First-principles data

formula; space group; case; theory; remark; result; experiment
SnCdPb3Te5; R3m, no. 160; (0001) plane strained biaxially by -0.8%; r2SCAN; -; volume 32.7 Å³/atom; -
NiHfSr2O6; P4/mmm, no. 123; -; LDA; doubtful: the average over energy may be far from the value at the Fermi level itself, and can even change the other way; density of states within about 0.2 eV of the Fermi level 1.031 states/eV per atom; -
ε-TiO; -; -; LAK; -; formation energy -2.78 eV/atom; TiO (phase not stated): formation enthalpy -543 kJ/mol, or -2.8139 eV/atom (298 K)
LiTiIrSn; F-43m; -; PBEsol; without LO-TO splitting; highest zone-center phonon 409 cm-1; -
NiCoFeMn; R3m, no. 160; -; PET-OMat-S (machine-learned potential); -; "shear modulus (Hill average) 92.17 GPa; Young's modulus (Hill average) 125.1 GPa; elastic constant C11 161.4 GPa; elastic constant C12 -38.25 GPa; elastic constant C13 -68.72 GPa; elastic constant C33 262.6 GPa"; NiCoFeMn (Fm-3m): shear modulus 77 GPa (polycrystal)
HAlS2; Pmn21; -; HSE06+D3(BJ); -; "theoretical smallest direct gap 2.712 eV; median energy of the optical transitions 8.110 eV"; -
Al2NiIr2Ru3; P4/mmm, no. 123; -; PET-OMat-S (machine-learned potential); -; "elastic constant C44 170.9 GPa; Poisson's ratio (Hill average) 0.258; longitudinal speed of sound in a polycrystal 5.801 km/s; transverse speed of sound in a polycrystal 3.311 km/s; elastic Debye temperature 459.9 K"; -
C14H20AuF12N2O2; P2/c, no. 13; -; rVV10; -; volume 9.5 Å³/atom; -
Hg2CdMgSe4; I-42m, no. 121; (110) plane strained biaxially by +2%; SevenNet-0 (machine-learned potential); -; volume 30.3 Å³/atom; -
SnNbSi6C4Ge4; Amm2, no. 38; -; PET-OMAD-S (machine-learned potential); -; lowest optical phonon at the zone centre (negative if imaginary) -135.2 cm⁻¹; -
Hf2Se; P63/mmc, no. 194; -; optPBE-vdW; -; density of states within about 0.2 eV of the Fermi level 0.375 states/eV per atom; -
Pt2SnS3Se3; P3m1, no. 156; (0001) plane strained biaxially by -2.4%; GW (G0W0 from PBEsol); -; theoretical smallest direct gap 1.629 eV; -
NiBa4AsO8; Cmmm, no. 65; fixed Ba4NiSbO8 cell; PBEsol; -; largest spin moment on one atom 0.791 μB; -
SiSe2; Pa-3, no. 205; -; HSE06+D3(BJ); doubtful: it includes the strain energy of another functional's geometry; formation energy -0.06 eV/atom; SiSe2 (Ibam): formation enthalpy -0.61 eV/atom (298 K, thermochemical tables)
C8H8BrNSe2; P21, no. 4; -; MACE-MPA-0 (machine-learned potential); doubtful: it includes the strain energy of another functional's geometry; formation energy -0.06 eV/atom; -
In4NSb3; P3m1, no. 156; -; PET-OMat-S (machine-learned potential); -; volume 31.2 Å³/atom; -
PdPt3Si4; P-1; -4.5% uniaxial strain along [100]; HSE06; -; theoretical band gap 0.00 eV; -
SrAg2GeS2Se2; C2; -; PBEsol; -; volume 23.2 Å³/atom; -
HgNaSe; C2/m, no. 12; -; PBEsol; -; volume 27.5 Å³/atom; -
GaZn2AgS4; Aem2, no. 39; -; HSE06; -; energy relative to the I-42m order 23.08 meV/atom; -
NbCsRb2O4; I-4, no. 82; -; revPBE0; doubtful: it includes the strain energy of another functional's geometry; energy relative to the I-42m order 14.60 meV/atom; -
Ni2Sc; Fd-3m, no. 227; -; r2SCAN+rVV10; -; volume 13.2 Å³/atom; volume 13.72 Å³/atom (diffraction)
chalcopyrite GaAgS2; -; +3% strain along the [100] axis, no transverse cell relaxation; r2SCAN; -; "energy relative to the unstrained cell 5.033 meV/atom; uniaxial stress, positive in tension 2.589 GPa"; -
Sn4GeS4Se; R3m; -; r2SCAN; -; hole mass (harmonic mean over directions) 0.267 m_e; -
Zn2Cd5Se3Te4; R3m, no. 160; -; r2SCAN; -; theoretical smallest direct gap 0.638 eV; -
PdU2C2; I4/mmm, no. 139; -; LDA; -; "transverse speed of sound in a polycrystal 1.780 km/s; elastic Debye temperature 244.7 K"; -
VMgI4; C2/m, no. 12; uud spin arrangement; HSE06+D3(BJ); -; theoretical band gap 3.78 eV; -
monoclinic WZnO4; -; -; r2SCAN; -; volume 11.0 Å³/atom; volume 11.03 Å³/atom (diffraction)
Cs3SbBr6; Fm-3m, no. 225; -; PBEsol; -; formation energy -1.45 eV/atom; -
Pd2Mo; Immm, no. 71; -; LDA; doubtful: it includes the strain energy of another functional's geometry; formation energy -0.14 eV/atom; -
SeS; P1; +3% biaxial strain in the (001) plane, other dimensions held; GLLB-SC; doubtful; hole mass (harmonic mean over directions) 1.040 m_e; -
AuYOS; Cmme, no. 67; -; PBEsol; -; formation energy -2.01 eV/atom; -